Simulation summary

Formula & Space group & System & Theory & Remark & Result & experiment \\
\hline
dhcp Al & - & (0001)-plane biaxial strain: +2% & DFT (PBEsol) & - & lowest ω_opt(Γ) (< 0 if imaginary) 87.81 cm^-1 & - \\
Si2N2O & Cmc21 & - & DFT (PBEsol) & - & conduction-band effective mass 0.46 m_0 & - \\
MoS2 & - & isolated sheet, under an in-plane biaxial strain of +2.4% & DFT (PBEsol) & - & EA 4.55 eV & - \\
CrF2 & P21/c & - & r²SCAN+rVV10 & - & atomic volume 12.8 Å3/atom & volume = 12.96 Å³/atom (diffraction) \\
hexagonal WN & P-6m2 & at the lattice parameters of WC & DFT (PBE) & without LO-TO splitting & highest Γ-point phonon frequency 452 cm^-1 & - \\
MoNi & R-3m & - & DFT-LDA & - & E_form 0.21 eV atom⁻¹ & - \\
Ti2Ag & I4/mmm & on the lattice of Zr2Ag & r2SCAN meta-GGA & - & lowest ω_opt(Γ) (< 0 if imaginary) 70.54 cm^-1 & - \\
Li2Ga & P63/mmc & at the lattice parameters of Ti2Ga & r2SCAN meta-GGA & - & electronic DOS in a window of about ±0.2 eV centered on the Fermi energy 0.317 states/eV per atom & - \\
ScInO3 & R32 & (0001)-plane biaxial strain: -3% & MACE-MPA-0 (machine-learned potential) & - & atomic volume 12.3 Å3/atom & - \\
NbWS3Se & P3m1 & (0001)-plane biaxial strain: +2% & PBE+D3(BJ) & - & atomic volume 19.2 Å3/atom & - \\
RuRhAl & I4mm & - & DFT-LDA & - & electronic DOS in a window of about ±0.2 eV centered on the Fermi energy 1.381 states/eV per atom; mean magnitude of the group velocity on the Fermi surface 2.511 10⁵ m/s & - \\
ordered Sc0.5In0.5N & P4/mmm & +1.2% strain applied along the [110] axis & DFT (PBE) & - & lattice parameter along the a axis 3.261 Å; unit-cell parameter c 4.629 Å; ρ 6.334 g/cm3; mean nearest-neighbour distance 2.289 Å; d_min(N–first shell) 2.289 Å; longest center-to-vertex distance in the N coordination polyhedron 2.323 Å & - \\
Tl2MnCrF7 & Imma & - & PBE+U & - & magnetization M 0.73 μB per atom & - \\
Sc2Ge2Te5 & P-3m1 & -3.6% strain applied along the [0001] axis & rev-vdW-DF2 & - & lattice parameter along the a axis 4.206 Å; unit-cell parameter c 16.45 Å; ρ 5.754 g/cm3; mean nearest-neighbour distance 2.909 Å; d_min(Te–first shell) 2.840 Å; longest center-to-vertex distance in the Te coordination polyhedron 3.050 Å & - \\
In2Ga2Se3Te & Cm & +1% biaxial strain in the (100) plane & HSE06@PBE & - & calculated bandgap energy 0.52 eV & - \\
Ba2TiSnO6 & P4/mmm & +1.2% strain applied along the [001] axis & rigid-ion Morse (force field) & - & atomic volume 13.5 Å3/atom & - \\